DFT results

Within r2SCAN+rVV10, cesium tin chloride in #33 is found to have a volume of 34 Å^3/atom. In the lab, CsSnCl3 (Pm-3m) shows a volume of 33.35 Å³/atom (diffraction).
NaTi3O2N2 in R-3m was studied in r²SCAN, where its E<sub>form</sub> equals -2.4 eV per atom.
Within r²SCAN, Ce<sub>4</sub>NiSb<sub>4</sub> in #121 is found to have an average energy of a set of vacancies of 2.49 eV.
Within r²SCAN, PbO in Ibam is found to have a bulk modulus of 19 GPa. In the lab, PbO (phase not stated) shows a bulk modulus of 23.1 GPa.
Dy<sub>5</sub>Lu<sub>3</sub>Mg<sub>2</sub>Ir<sub>2</sub> in #216 was studied in r²SCAN, where its E<sub>form</sub> equals -0.5 eV per atom.
Within r²SCAN, Ca<sub>2</sub>SF<sub>2</sub> in #164 is found to have a bulk modulus of 73 GPa.
Within r²SCAN, Ni3ZnB in Pm-3m is found to have a net magnetization of 0.0 μB per atom.
Mn<sub>3</sub>Sc<sub>2</sub>Te<sub>3</sub>O<sub>18</sub> in #155 was studied in HSE06, where its theoretical E<sub>g</sub> equals 3.9 eV.